First-principles data

crystal & symmetry & case & expt. & functional & remark & result \\
\hline
HfTi3O8 & Cm & -0.75% biaxial strain in the (001) plane & - & GFN1-xTB (tight binding) & doubtful & directionally averaged hole effective mass (harmonic mean) 3.273 m_e \\
Pb₃ZrPtS₇ & I4mm & - & - & PBE & - & heat of formation -0.5 eV per atom \\
nickel & - & - & ordered moment = 0.62 μB (for Ni, neutron scattering) & WC+SOC & - & density of states N(E) averaged over approximately E_F ± 0.2 eV 1.636 states/eV per atom; mean Fermi velocity ⟨v_F⟩ 2.811 10⁵ m/s; highest spin magnetic moment among all atomic sites 0.599 μB \\
CdGeAs2 & Pmn21 & - & - & SevenNet-l3i5 (machine-learned potential) & - & ΔE vs. I4̄2d order 49.03 meV/atom \\
W2GeSi3 & P2/m & +3.38% shear strain between [001] and [010] & - & r2SCAN & - & average nearest-neighbor distance ⟨d_NN⟩ 2.585 Å; shortest Ge–neighbor distance in the first coordination shell 2.632 Å; longest Ge bond length in the first coordination shell 2.726 Å \\
Rb₂LiRhF₆ & P3̄m1 & - & - & PBEsol & doubtful & electron effective mass m* 5.33 m_e \\
Al₂PAs & P3m1 & biaxially strained by +2% in the (0001) plane, cell otherwise fixed & - & r2SCAN & - & total (electronic + ionic) dielectric constant 10 \\
YInN₂ & P4/mmm & - & - & PBEsol & doubtful & density of states N(E) averaged over approximately E_F ± 0.2 eV 0.026 states/eV per atom \\
alpha-gallium & - & ε_biax = +2.4% in the (100) plane & - & SevenNet-l3i5 (machine-learned potential) & - & lowest q = 0 optical phonon frequency ν_opt (minus sign if imaginary) 50.26 cm⁻¹ \\
WO3 & Pm-3m & - & WO3 (P21/c): band gap = 2.7 eV & PBEsol & - & theoretical E_gap 0.5 eV \\
Na4NCl & P-6m2 & - & - & PBE & - & cell parameter a 4.346 Å; crystallographic density D_x 1.792 g/cm^3; average nearest-neighbor distance ⟨d_NN⟩ 2.596 Å \\
HfTiS₄ & P2/m & - & - & PBE+D3(BJ) & - & shortest S–neighbor distance in the first coordination shell 2.433 Å; longest S bond length in the first coordination shell 2.515 Å \\
CuZnSe₂ & R3m & - & - & r2SCAN & - & V/N 21 Å³ per atom \\
SrFe₂ZrO₆ & P4/mmm & - & - & LDA & - & net spin moment 0.4 μ_B/atom \\
MoSeTe & - & 2D sheet, +2% equibiaxial in-plane strain & - & r2SCAN & doubtful & ionization potential (IP) 5.8 eV \\
WMoTe₄ & - & 2D sheet, uniaxial strain of +1% parallel to the shortest primitive vector & - & PBEsol & - & electronic DOS g(E_F) 0.172 states/eV per atom; elastic strain energy 0.753 meV/atom; uniaxial membrane stress (negative in compression) 0.735 N/m \\
Mo₆SnS₈ Chevrel phase & - & ε_biax = -0.8% in the (101̄0) plane & - & GFN1-xTB (tight binding) & - & density of states N(E) averaged over approximately E_F ± 0.4 eV 0.600 states/eV per atom; elastic strain energy 1.242 meV/atom; average in-plane normal stress (+ tensile, − compressive) -1.384 GPa \\
rutile stannic oxide & - & ε_biax = +1% in the (001) plane & - & PBE & - & lowest q = 0 optical phonon frequency ν_opt (minus sign if imaginary) 89.26 cm⁻¹ \\
Sn₂GeSi & Pmm2 & ε_biax = -1% in the (001) plane & - & LDA & doubtful & density of states N(E) averaged over approximately E_F ± 0.2 eV 0.067 states/eV per atom \\
SiSe2 & P-3m1 & - & - & PET-OMat-S (machine-learned potential) & doubtful: it includes the strain energy of another functional's geometry & energy difference ΔE with respect to the Ibam phase 118.0 meV/atom \\
LiAg₃O₂ & Ibam & biaxially strained by +2.25% in the (001) plane, cell otherwise fixed & - & PBEsol & - & average nearest-neighbor distance ⟨d_NN⟩ 2.087 Å; shortest Ag–neighbor distance in the first coordination shell 2.115 Å; longest Ag bond length in the first coordination shell 2.127 Å \\
zinc dichloride & R3̄m & - & - & PBE+D3(BJ) & - & theoretical E_gap 4.2 eV \\
MnSbS3 & R-3 & -2.4% biaxial strain in the (0001) plane & - & vdW-DF-C09 & - & net spin moment 0.0 μ_B/atom \\
titanium trisulfide & P2₁/m & - & band gap = 1.0 eV & GFN1-xTB (tight binding) & doubtful & theoretical minimum direct band gap 0.665 eV \\